Simulation summary

| Formula | Space group | Case | expt. | Functional | Remark | Result |
|---|---|---|---|---|---|---|
| ordered FeSe0.5Te0.5 | P4mm | (001) biaxial strain, ε = -1.2% | - | r²SCAN+rVV10 | - | magnetic moment per atom 1.19 μB per atom |
| CdSnO2 | P4mm | - | - | r²SCAN+rVV10 | - | m_h* (harmonic average over directions) 0.729 m_e |
| AlNa3CSe | Ima2 | - | - | WC | - | electron band mass 0.17 m_e |
| Al2Cr3B | P4_132 | - | - | DFT (PBE) | - | largest local magnetic moment (spin contribution) 0.120 Bohr magnetons |
| ZnTe | F-43m | - | highest zone-centre phonon 177 cm⁻¹ (zinc blende, single crystal, 300 K, off-resonance Raman) | AM05 | without LO-TO splitting | highest-frequency Γ mode without LO–TO splitting 178 cm^-1 |
| wurtzite InP | - | - | InP (F-43m): volume 25.03 Å³/atom (diffraction) | MS2 | - | mean atomic volume 25.7 Å3/atom |
| Sn2Li2C3 | R3m | pressurized to 6 GPa | - | PET-OMat-S (machine-learned potential) | - | mean atomic volume 13.5 Å3/atom |
| Cd2Zn3S5 | R3m | - | - | PET-OMAD-S (machine-learned potential) | - | mean atomic volume 21.3 Å3/atom |
| BiTi6Sb | P-6m2 | - | - | DFT (PBE) | - | mean atomic volume 18.2 Å3/atom |
| TaW2MoP4 | Cm | -0.8% biaxial strain in the (001) plane | - | PET-OMAD-S (machine-learned potential) | - | energy difference ΔE with respect to the unstrained lattice 2.753 meV/atom; avg. in-plane stress (+ = tension) -3.810 GPa |
| GaAl2P2As | P3m1 | uniaxial strain ∥ [11-20]: +2% | - | DFT (PBE) | - | calculated minimum direct band gap 1.373 eV |
| Sn2SiGeO8 | Pmmm | uniaxial strain ∥ [100]: +0.5% | - | DFT (r2SCAN) | - | longest Sn bond length in the first coordination shell 2.058 Å; mean lateral strain ε_lat -0.171 % |
| BeSc2P2S | P-6m2 | - | - | DFT (PBE) | - | density 2.502 g cm⁻³; mean nearest-neighbor separation 2.315 Å; cell parameter a 3.858 Å; c 9.934 Å; average distance from the S site to its 6 nearest neighbors 2.814 Å |
| BiFeSrBaO6 | F-43m | - | - | LAK | not the ground state; doubtful | electronic DOS in a window of about ±0.2 eV centered on the Fermi energy 0.172 states/eV per atom; spin polarization ratio near the Fermi energy 31.07 % |
| hexagonal CsMgCl3 | P63/mmc | -0.5% biaxial strain in the (0001) plane | - | DFT (r2SCAN) | - | electron band mass 0.39 m_e |
| HgZnTe2 | R3m | +3% biaxial strain in the (0001) plane, other dimensions held | - | Stillinger-Weber (force field) | - | energy difference ΔE with respect to the unstrained lattice 19.56 meV/atom; avg. in-plane stress (+ = tension) 3.207 GPa |
| B2 MgSc | Pm-3m | on the lattice of MgLu | - | PET-OMAD-S (machine-learned potential) | without LO-TO splitting | highest-frequency Γ mode without LO–TO splitting 230 cm^-1 |
| MnPbCl2I2 | - | two-dimensional (2D) nanosheet, in-plane ε_xx = ε_yy = +1.2% | - | HSE03 | - | largest local magnetic moment (spin contribution) 4.554 Bohr magnetons |
| NbTiN2 | P2/m | (001) biaxial strain, ε = -0.8% | - | DFT-LDA | - | mean atomic volume 9.6 Å3/atom |
| TaTe4 | P4/mcc | -3.6% biaxial (001) strain at constant perpendicular cell length | - | DFT (PBEsol) | - | avg. in-plane stress (+ = tension) -4.966 GPa |
| ordered WS1.5Se0.5 | - | two-dimensional (2D) nanosheet, -0.5% in-plane uniaxial strain perpendicular to the shortest lattice vector | - | GFN1-xTB (tight binding) | - | energy difference ΔE with respect to the unstrained lattice 0.264 meV/atom; uniaxial stress (tension positive) -0.567 N/m |
| ordered Sn0.125Ge0.125Si0.75 | P-42m | pressurized to 1.5 GPa | - | DFT (PBE) | - | mean atomic volume 22.1 Å3/atom |
| TiZrBa2O6 | Fm-3m | - | - | DFT (PBEsol) | - | cell parameter a 8.146 Å; density 6.264 g cm⁻³; mean nearest-neighbor separation 2.170 Å; shortest Ti–neighbor distance in the first coordination shell 1.978 Å; longest Ti bond length in the first coordination shell 1.978 Å |
| dhcp Al | P63/mmc | +1% biaxial strain in the (0001) plane | - | DFT (PBE) | - | lowest optical phonon frequency at Γ (imaginary shown as negative) 80.31 cm^-1 |